When Ru$_{2}$CeSi$_{2}$ [No. 139] is calculated with GGA-PBE, the a-axis lattice constant is 4.198 angstrom and the c is 9.708 angstrom. In experiments on Ru2CeSi2 (I4/mmm), a = 4.197, c = 9.797 Å (body-centred tetragonal ThCr2Si2 type, diffraction).